Calculated properties

formula  symmetry  case  theory  remark  result  measured
NaSnP (sodium tin phosphide)  No. 186  -  optB86b-vdW  -  density 3.76 g/cm³; energy above competing phases -38 meV/atom  -
Na2InBr3  Immm  -  vdW-DF-cx  -  volume 30 Å³/atom  -
InOI (indium oxide iodide)  No. 29  -  HSE06 with spin-orbit coupling  -  excess of the least direct gap over the band gap by HSE06 with spin-orbit coupling 0.00 eV; narrowing of HSE06's band gap by spin-orbit coupling 0.21 eV  -
Na<sub>2</sub>B<sub>2</sub>O<sub>3</sub>(OH)<sub>2</sub>  No. 13  -  an optimally tuned hybrid  -  computed band gap 8.7 eV  -
PdH (palladium monohydride)  No. 194  -  r²SCAN+rVV10  -  highest plasma frequency of any direction 7.16 eV; difference between the highest and the lowest plasma frequency 0.65 eV  -
NaBaTeF  No. 129  -  DFT (r2SCAN)  -  volume 28 Å³/atom  -
MgCO<sub>3</sub> (magnesium carbonate)  No. 155  -  DFT (r2SCAN)  -  formation energy -2.1 eV/atom  MgCO3 (magnesite, R-3c): formation enthalpy = -1095.8 kJ/mol (298.15 K)
β-zirconium oxyphosphate  -  -  DFT (r2SCAN)  -  volume 13 Å³/atom  volume = 13.06 Å³/atom (diffraction)
ThWB4  Cmmm  -  DFT (r2SCAN)  -  magnetic moment 0.0 μB/atom  -
Sr3Cu2O6  I4/mmm  -  DFT (r2SCAN)  -  volume 13 Å³/atom  -
Na<sub>2</sub>Be<sub>2</sub>AsP  No. 59  -  DFT (r2SCAN)  -  formation energy -0.6 eV/atom  -
InTa<sub>2</sub>S<sub>4</sub> (indium tantalum sulfide)  No. 156  wavelength: 633, thickness: 10  r²SCAN+rVV10, for the best-conducting or the mean polarisation  -  energy of the lowest plasmon for the best-conducting or the mean polarisation 21.04 eV  -
LiSbS2  C2/m  -  r²SCAN+rVV10  without LO-TO splitting  highest zone-center phonon 375 cm-1  -
LiAlTe<sub>2</sub> (lithium aluminum ditelluride)  No. 122  -  r²SCAN+rVV10  -  static dielectric constant 8  -
PdRhO<sub>2</sub> (palladium rhodium oxide)  No. 194  -  DFT (r2SCAN)  -  lowest plasma frequency of any direction 0.36 eV; highest plasma frequency of any direction 4.06 eV; root-mean-square Fermi velocity 5.82 10⁵ m/s; resistivity times mean free path 25.9 10⁻¹⁶ Ω m²; resistivity times mean free path, along the best axis 17.3 10⁻¹⁶ Ω m²; spin polarisation of the current, negative for the minority spin 0.0 %  -
Heusler DyCu2In  -  -  DFT (r2SCAN)  -  volume 18 Å³/atom  volume = 17.91 Å³/atom (diffraction)
K<sub>2</sub>Pb<sub>2</sub>S<sub>3</sub> (potassium lead sulfide)  No. 15  -  DFT (r2SCAN)  -  computed band gap 2.2 eV  -
AlSnO(BO<sub>3</sub>)  No. 62  -  r²SCAN+rVV10  -  magnetic moment 0.0 μB/atom  -
Zn<sub>2</sub>Se<sub>4</sub>O<sub>9</sub>  No. 5  -  r²SCAN+rVV10  -  density 4.68 g/cm³; cohesive energy 3.64 eV/atom  -
AcCu<sub>2</sub>Si<sub>2</sub> (actinium copper silicide)  No. 139  -  r²SCAN+rVV10  -  magnetic moment 0.0 μB/atom  -
YPd<sub>3</sub>H (yttrium palladium hydride)  No. 194  -  DFT (PBEsol)  -  phonon-limited resistivity at 300 K along the best direction 5.00 μΩ cm; ratio of the highest to the lowest resistivity by direction 5.54; phonon-limited resistivity at 77 K by Ziman's formula 1.86 μΩ cm; rise of the phonon-limited resistivity with temperature at 300 K 0.373 % per K; Drude lifetime of the electrons at 300 K 33.9 fs; plasma energy in PBEsol 3.62 eV  -
Zn<sub>2</sub>InGaO<sub>5</sub> (zinc indium gallium oxide)  No. 194  -  hybrid DFT (HSE06)  -  computed least direct gap 3.07 eV; density 6.21 g/cm³; energy above competing phases 13 meV/atom  band gap = 3.16 eV (powder, diffuse reflectance)
PbCdF4  P4/mmm  -  hybrid DFT (HSE06)  -  computed band gap 4.6 eV  -
KSc<sub>3</sub>Bi<sub>2</sub>Te<sub>2</sub> (potassium scandium bismuth telluride)  No. 166  -  phonons alone in PBEsol, at 300 K  -  mean free path of electrons at 300 K 13.6 nm  -
LiMg<sub>2</sub>Zn<sub>3</sub> intermetallic  No. 194  -  DFT (r2SCAN)  -  magnetic moment 0.0 μB/atom  -
CsPtTlP2  Cmcm  -  r²SCAN+rVV10  -  magnetic moment 0.0 μB/atom  -
KBa<sub>2</sub>NbS<sub>4</sub>F<sub>2</sub>  No. 2  -  r²SCAN+rVV10  -  computed Kane energy of the transition across the least direct gap 0.56 eV  -
AcCu<sub>2</sub>Al<sub>2</sub> intermetallic  No. 139  -  DFT (r2SCAN)  -  density 6.86 g/cm³; energy above competing phases 19 meV/atom; cohesive energy 4.06 eV/atom; states at Fermi level 0.56 per eV per atom  -
YSeS  No. 129  -  vdW-DF3-opt2  -  magnetic moment 0.0 μB/atom  -
Cs2BiReO6  P3m1  -  DFT (r2SCAN)  without LO-TO splitting  highest zone-center phonon 916 cm-1  -
TlIBrF  P21/m  -  DFT (r2SCAN)  -  electronic permittivity 4.45  -
AuCrSeS  No. 160  -  DFT (r2SCAN)  -  formation energy -0.7 eV/atom  -